BEEF-vdW gives a neutral S vacancy in USiS [P4/nmm] (24-atom cell) an average DOS within approximately ±0.4 eV of the Fermi level of 1.524 states/eV per atom, a spin polarization near the Fermi level of 66.98 %, a net spin magnetisation per cell of 17.34 Bohr magnetons and a largest on-site spin moment of 2.130 Bohr magnetons. Measurements on GaMg (I41/a) find a volume of 19.16 Å³/atom (diffraction). PET-MAD-S 1.6 (machine-learned potential) predicts that GaMg [Cmcm, no. 63] has a cell volume per atom of 19.7 Å³/atom. GGA-PBEsol gives Nb2BGe [P63/mmc, no. 194] (remark: doubtful) an average DOS within approximately ±0.4 eV of the Fermi level of 0.454 states/eV per atom. r²SCAN gives neutral nitrogen in an interstitial position (N(i)) in Cu4PdSb [F-43m, no. 216] (supercell of 24 atoms) an average DOS within approximately ±0.4 eV of the Fermi level of 0.307 states/eV per atom. GGA-PBEsol gives tin-site antimony (SbSn) (next to 2 Ge, 1 Si and 1 Sn) in Sn3Ge4Si5 [Cm, no. 8] (sublattice concentration 1/6) (remark: doubtful: it relaxed to a cell whose proportions differ from the given one's by over 8%) an energy of substitution of 0.48 eV. HSEsol gives the SnGe2Se2Te (110) surface [Cmc21, no. 36] (thickness t = 5.7 Å) a theoretical minimum vertical band gap of 1.716 eV. HSE06 predicts that the Li6S2Se (101) surface [I4/mmm, no. 139] (thickness t = 4.0 Å) has an EA of 1.52 eV. r²SCAN predicts that In2Rb2As2O [C2/m, no. 12] has a formation energy of -0.93 eV per atom.